DFT results

Sc6ZnGeN8 (P-42m) by HSE06 hybrid DFT => calculated maximum bandgap in the neighbourhood of the Fermi energy 3.004 eV, calculated ε(lowest unoccupied) − ε(highest occupied) 3.004 eV
Mg3Zn3S5Se (Cm) by PBEsol+D3 => calculated maximum bandgap in the neighbourhood of the Fermi energy 2.537 eV, calculated ε(lowest unoccupied) − ε(highest occupied) 2.537 eV
In5GaTeSe5 (P3m1), Ga_In (q = 0) (site 4 of 5), supercell size: 36 atoms by GW (G0W0@r2SCAN) => calculated maximum bandgap in the neighbourhood of the Fermi energy 1.196 eV, calculated ε(lowest unoccupied) − ε(highest occupied) 1.196 eV
Li3VOF5 (P1) by DD-RSH-CAM (remark: doubtful) => calculated maximum bandgap in the neighbourhood of the Fermi energy 9.419 eV
MgAs2 (I4_122), Ca_Mg, on 1 of 8 sublattice sites by HSEsol => calculated maximum bandgap in the neighbourhood of the Fermi energy 1.322 eV, calculated ε(lowest unoccupied) − ε(highest occupied) 1.322 eV
HfSiO4 (I41/amd), Ir substituting for Hf, 1 in 8 by HSE06 hybrid DFT => calculated maximum bandgap in the neighbourhood of the Fermi energy 2.046 eV, calculated ε(lowest unoccupied) − ε(highest occupied) 2.046 eV, net μ_spin per cell 1 Bohr magnetons, maximum local spin moment 0.583 Bohr magnetons; vs measured: undoped HfSiO4 (amorphous): band gap = 6.0 eV
KYIn2I6 (R3) by r2SCAN-L => calculated maximum bandgap in the neighbourhood of the Fermi energy 2.790 eV, calculated ε(lowest unoccupied) − ε(highest occupied) 2.790 eV
GeCu2O4 (C2/c) by r2SCAN0 => calculated maximum bandgap in the neighbourhood of the Fermi energy 4.758 eV, calculated ε(lowest unoccupied) − ε(highest occupied) 4.758 eV, maximum local spin moment 0.799 Bohr magnetons; vs measured: GeCu2O4 (I41/amd): ordered moment = 0.89 μB (for Cu, 2 K, neutron powder diffraction)
MnPbTeO6 (P312), F_O, 5.56% F doping by HSE06 hybrid DFT (remark: not the ground state) => calculated maximum bandgap in the neighbourhood of the Fermi energy 2.461 eV, calculated ε(lowest unoccupied) − ε(highest occupied) 2.461 eV, net μ_spin per cell 10 Bohr magnetons, maximum local spin moment 3.478 Bohr magnetons
ringwoodite (Mg2SiO4), Lu_Mg, on 1 of 8 sublattice sites by HSE06 hybrid DFT => calculated maximum bandgap in the neighbourhood of the Fermi energy 4.676 eV, calculated ε(lowest unoccupied) − ε(highest occupied) 0.514 eV, net μ_spin per cell 1 Bohr magnetons; vs measured: undoped Mg2SiO4 (forsterite, Pnma): band gap = 7.8 eV
Cu2MnSiS4 (Pmn2_1), Sb_S (site 2 of 3), on 1 of 16 sublattice sites by HSE06 hybrid DFT => calculated maximum bandgap in the neighbourhood of the Fermi energy 1.126 eV, calculated ε(lowest unoccupied) − ε(highest occupied) 0.424 eV, net μ_spin per cell 19 Bohr magnetons, maximum local spin moment 4.484 Bohr magnetons
MgZn6O7 (Cm) by r2SCAN meta-GGA => calculated maximum bandgap in the neighbourhood of the Fermi energy 1.444 eV, calculated ε(lowest unoccupied) − ε(highest occupied) 1.444 eV
hexagonal Pm2O3 by DFT (PBEsol) (remark: 4f levels left out) => calculated maximum bandgap in the neighbourhood of the Fermi energy 3.843 eV, calculated ε(lowest unoccupied) − ε(highest occupied) 3.843 eV
Cd6SeTe5 (P1), I_Se, on 1 of 4 sublattice sites by DFT (PBEsol) => calculated maximum bandgap in the neighbourhood of the Fermi energy 0.550 eV, calculated ε(lowest unoccupied) − ε(highest occupied) 0.000 eV
α-K2ZnBr4, V_Zn (q = 0), supercell size: 28 atoms by PBE0 (remark: doubtful) => calculated maximum bandgap in the neighbourhood of the Fermi energy 2.986 eV
CrN2 (P6_3/mmc) by HSE06 hybrid DFT => calculated maximum bandgap in the neighbourhood of the Fermi energy 0.753 eV, calculated ε(lowest unoccupied) − ε(highest occupied) 0.753 eV